Calculated properties

Within optPBE-vdW, Cr2 Ni1 [Fd-3m] is found to have a formation energy of 0.25 eV/atom.
Co1 Fe2 Mn1 [R-3m] was studied in MACE-MPA-0 (machine-learned potential), where its formation energy equals 0.06 eV/atom.
Within DFT (r2SCAN), Li1 Te2 V1 [P6_3/mmc] is found to have a formation energy of -0.60 eV/atom.
Within r²SCAN+rVV10, Ga2 Sr1 Y1 Zn2 [P-3m1] (remark: doubtful: it includes the strain energy of another functional's geometry) is found to have a formation energy of -0.57 eV/atom.
Within DFT (LDA), ordered Hf0.75Ti0.25P [P3m1] is found to have a formation energy of -1.38 eV/atom.
Within DFT-PBEsol, Bi1 Ca1 O3 [R3] is found to have a formation energy of -1.93 eV/atom.
Hf1 Ta2 W3 [Amm2] was studied in DFT (r2SCAN), where its formation energy equals 0.04 eV/atom.
Within DFT (r2SCAN), SrN6 [Fddd] is found to have a formation energy of -0.23 eV/atom. As measured, it has a formation enthalpy of 8.8 kJ/mol (298 K).
Au1 La1 O1 [P4/nmm] was studied in MS0, where its formation energy equals -2.35 eV/atom.
Ag1 In1 Sn1 [R-3m] was studied in PET-OMAD-S (machine-learned potential), where its formation energy equals 0.04 eV/atom.
Within PET-OMat-S (machine-learned potential), Ag1 Mn2 Ni3 [P4/mmm] is found to have a formation energy of 0.02 eV/atom.
Within DFT-PBEsol, B2 Co1 La2 Ni1 Rh4 [I4/mmm] is found to have a formation energy of -0.55 eV/atom.
Within DFT (r2SCAN), ordered Sc0.5Ga0.5N [Amm2] is found to have a formation energy of -1.13 eV/atom.
Within hybrid DFT (HSE06), Cs2 P2 Sn1 [Ibam] is found to have a formation energy of -0.44 eV/atom.
Within DFT (r2SCAN), Nb1 O6 Sc1 Sr2 [R-3] is found to have a formation energy of -3.43 eV/atom.
Within PET-OMAD-S (machine-learned potential), Al1 As1 Ga1 In2 N3 [Pm] is found to have a formation energy of -0.24 eV/atom.
Ac1 Bi1 Na2 Se4 [P2/m] was studied in DFT (r2SCAN), where its formation energy equals -1.42 eV/atom.
Within DFT (r2SCAN), Li2 Mn1 Se4 Sn1 [I-4] is found to have a formation energy of -0.98 eV/atom.
Ca1 Se1 Te3 Zn3 [R3m] was studied in DFT (r2SCAN), where its formation energy equals -0.90 eV/atom.
Within DFT-PBEsol, Cu3 S2 Tl1 [P-3m1] is found to have a formation energy of -0.18 eV/atom. Experiment gives Cu3 S2 Tl1 (C2/m) a formation enthalpy of -159 kJ/mol, or -0.275 eV/atom (298 K, EMF).
In1 K1 Mg2 S4 [I-42m] was studied in MACE-MPA-0 (machine-learned potential), where its formation energy equals -1.10 eV/atom.
Ge1 Hf1 Pd1 Si1 [Pmn2_1] was studied in hybrid DFT (HSE06), where its formation energy equals -0.48 eV/atom.
Within optB88-vdW, Cu1 Lu1 S2 [P-42_1m] (remark: doubtful: the cell isn't fully relaxed) is found to have a formation energy of -1.58 eV/atom.
Within PET-OMat-S (machine-learned potential), FeNi3B2 [Fmm2] (remark: not the ground state) is found to have a formation energy of -0.25 eV/atom.
Ru2GaP [P4/mmm] was studied in DFT (r2SCAN), where its formation energy equals -0.40 eV/atom.
Within vdW-DF-cx, Ag1 As1 Mg1 O4 [Cmcm] is found to have a formation energy of -1.56 eV/atom.
Within SevenNet-0 (machine-learned potential), Ga2 Ge5 La4 Si1 [C2] (remark: doubtful: it relaxed to a cell whose proportions differ from the given one's by over 8%) is found to have a formation energy of -0.73 eV/atom.
Within PET-MAD-S 1.6 (machine-learned potential), Rb2NaIrCl6 [I4/m] is found to have a formation energy of -1.66 eV/atom.
SrCu2In2 [I4/mmm] was studied in DFT (r2SCAN), where its formation energy equals -0.25 eV/atom.
BeHg4Se5 [I-4] was studied in vdW-DF2, where its formation energy equals -0.15 eV/atom.
Within mBEEF, Cu2 P1 S4 [I-42m] (remark: doubtful: it includes the strain energy of another functional's geometry) is found to have a formation energy of -0.28 eV/atom.
Within DFT (r2SCAN), Eu1 Ga1 Si1 Zn2 [I4mm] is found to have a formation energy of -0.47 eV/atom.